Co(H2PO4)2·2H2O (P21/c): theory against experiment

Volume. Calculations give 8.76 Å³/atom with r2SCAN+U+rVV10. Measurements give 9.09 Å³/atom (diffraction).